DFT results

Q: What does GGA-PBEsol give for Zn₁₀SSe₈Te [No. 8] (under biaxial strain of -2% in the (001) plane)?
A: The mean atomic volume is 22 A^3/atom.

Task: estimate the Stillinger-Weber (force field) result for 4H-ZnS (under biaxial strain of -0.8% in the (0001) plane).
Answer: total energy per atom referenced to zero strain 0.893 meV atom⁻¹ and mean in-plane stress σ_∥ (positive = tensile) -0.951 GPa

Q: What does SevenNet-0+D3(BJ) (machine-learned potential) give for Al₂SeS [No. 187] (remark: without LO-TO splitting)?
A: The highest-frequency Γ mode without LO–TO splitting is 512 cm-1.

Q: What does GGA-PBEsol give for Ca₃BiCl₃ [No. 221]?
A: The m_e* is 0.42 m_e.

Q: What does TPSS give for In₄N₃As [No. 25]?
A: The density of electronic states g(E) within roughly 0.2 eV on either side of the Fermi level is 0.110 states/eV per atom.

Task: estimate the GGA-PBE result for Ge₃As₄ [No. 215].
Answer: mean atomic volume 24 A^3/atom

Q: What does rev-vdW-DF2 give for WMoO₆ [No. 26] (under biaxial strain of +0.5% in the (001) plane)?
A: The mean atomic volume is 13 A^3/atom.

Q: What does GGA-PBEsol give for SrAl₄ [No. 139] (under biaxial strain of +3% in the (110) plane)?
A: The lattice strain Δd/d_0 of the (110) planes is -1.724 %.

Q: What does AM05 give for ScAlN₂ [No. 166]?
A: The hole effective mass (harmonic mean over directions) is 0.477 m_e.

Q: What does HSE06@PBE give for a two-dimensional crystal of BiSb₃Se₂Te₄ (biaxially strained in plane by +1%)?
A: The theoretical band-gap energy is 1.0 eV.

Task: estimate the MACE-MPA-0 (machine-learned potential) result for MgMn₆Sn₆ [No. 191] (under biaxial strain of -0.5% in the (0001) plane).
Answer: mean atomic volume 18 A^3/atom

Task: estimate the PET-OMat-S (machine-learned potential) result for BaSrHf₂O₆ [No. 123] (pressurized to 3 GPa).
Answer: compression modulus 173 GPa

In experiments on In (I4/mmm), the volume is 25.49 Å³/atom (diffraction).
Q: What does GGA-PBE give for In [Im-3m]?
A: The mean atomic volume is 28 A^3/atom.

Task: estimate the GGA-PBE result for NaLaZr2O6 [Pmma] (remark: doubtful).
Answer: m_e* 0.79 m_e

Q: What does AM05 give for CuAlTe₂ [No. 156]?
A: The mean atomic volume is 27 A^3/atom.

Q: What does GGA-PBEsol give for Ga₃V₃N₈ [No. 174] (under biaxial strain of -2% in the (0001) plane)?
A: The theoretical lowest direct band-gap energy E_dir is 0.637 eV.

In the lab, NbIr3 (Pm-3m) shows a volume of 14.72 Å³/atom (diffraction).
Q: What does r²SCAN give for L12 NbIr₃?
A: The mean atomic volume is 15 A^3/atom.

Task: estimate the GGA-PBEsol result for ZnGeO₃ [No. 155] (fixed ZnSiO₃ cell).
Answer: theoretical lowest direct band-gap energy E_dir 2.495 eV

Task: estimate the GGA-PBE result for Pb₂MgMoO₆ [No. 87] (remark: doubtful).
Answer: hole effective mass (harmonic mean over directions) 0.753 m_e

Task: estimate the vdW-DF result for Ga3AlN4 [P-43m] (+1.6% biaxial strain in the (001) plane) (remark: without LO-TO splitting).
Answer: highest-frequency Γ mode without LO–TO splitting 655 cm-1

Q: What does LDA give for HgZn2S3 [P3m1]?
A: The hole effective mass (harmonic mean over directions) is 0.296 m_e.

Q: What does GGA-PBEsol give for LiPtGa₂ [No. 225] (remark: without LO-TO splitting)?
A: The highest-frequency Γ mode without LO–TO splitting is 369 cm-1.

Experimentally, unstrained La2O2S (P-3m1) has a volume of 19.70 Å³/atom (diffraction).
Task: estimate the SevenNet-0 (machine-learned potential) result for hexagonal La₂O₂S [No. 164] (under biaxial strain of -1.2% in the (101̄0) plane).
Answer: mean atomic volume 20 A^3/atom

Task: estimate the r²SCAN result for PbGeSi14 [P-4m2].
Answer: volumetric mass density 3.294 g/cm^3, nearest-neighbor distance averaged over all atoms 2.377 Å, a-axis lattice constant 7.834 Å, unit-cell edge length c 5.529 Å and ⟨d_NN⟩ (Pb site, 4-fold coordination) 2.578 Å